Calculated properties

Within r2SCAN+rVV10 with independent particles and HSE06's gap, where absorption reaches 1 per μm, InGaS3 (space group #169) (remark: by direct transitions alone, 0.13 eV above the indirect gap) is found to have a photon energy at α = 1 × 10⁴ cm⁻¹ of 3.33 eV.
Within r2SCAN+U, Ni2FeSbO6 (space group R3) is found to have a V/N of 10.6 Å3/atom.
ordered ZnSe0.8S0.2 (space group #156) was studied in r2SCAN+rVV10, where its bulk modulus B0 equals 70 GPa.
strontium nitrate (space group #205) was studied in r2SCAN, where its V/N equals 13.0 Å3/atom. In experiments on Sr(NO3)2 (Pa-3), the volume is 13.23 Å³/atom (diffraction).
Within DD-r2SCANH with spin-orbit coupling, cesium tetraperoxotantalate (space group #121) is found to have a DD-r2SCANH minimum direct gap minus fundamental gap of 0.11 eV.
tetragonal zircon bismuth vanadate (space group #141) was studied in r2SCAN, where its bulk modulus B0 equals 125 GPa. When BiVO4 (C2/c) is measured, the bulk modulus is 150 GPa.
Nd4GeTe3 (space group I4/mmm) was studied in r2SCAN, where its density equals 6.82 g/cm3, its decomposition energy ΔEd (compound minus competing phases) equals 30 meV atom⁻¹ and its density of states at the Fermi level equals 0.38 per eV per atom.
AgCdInS3 (space group Cm) was studied in HSE06, where its computed min. direct gap equals 1.25 eV, its density equals 4.76 g/cm3 and its decomposition energy ΔEd (compound minus competing phases) equals 16 meV atom⁻¹.
Within HSE06, Ca3Nb6O11 (space group P-3m1) is found to have a computed VBM–CBM gap of 1.47 eV.
NaMoN2 (space group Pbca) was studied in HSE06, where its computed VBM–CBM gap equals 0.00 eV.
Within r2SCAN, hexagonal magnesium boron nitride(10-10) is found to have a specific surface energy of 1.09 J m⁻².
Within Boltzmann equation in the hybrid HSE06, CaGe4O9 (space group #5) is found to have a coherence fraction κC/κL at room temperature (HSE06, BTE) of 8.73 %, an anisotropy factor κ_lat(max)/κ_lat(min) at room temperature from the BTE with the HSE06 hybrid functional of 2.47, a lattice contribution to the thermal conductivity at room temperature, minimized over direction (Boltzmann equation, HSE06 hybrid functional) of 3.13 W/m·K, a mean relative phonon linewidth at room temperature (BTE, HSE06) of 1.87 % and a κl,avg (HSE06, T = 300 K) of 4.73 W/m·K.
Within r2SCAN, Ba5Ag6 (space group #65) is found to have a lowest principal value of ρe-ph at room temperature from r2SCAN with any correction for spin-orbit interaction of 31.88 μΩ·cm.
Sc2CrC3 (space group #55) was studied in r2SCAN, from the optical spectrum, where its plasma frequency of the Drude term equals 2.71 eV.
Within r2SCANh, B20 RuGe is found to have a V/N of 14.1 Å3/atom.
Within r2SCAN, Hf6Zr3N (space group #36) is found to have a bulk modulus B0 of 117 GPa.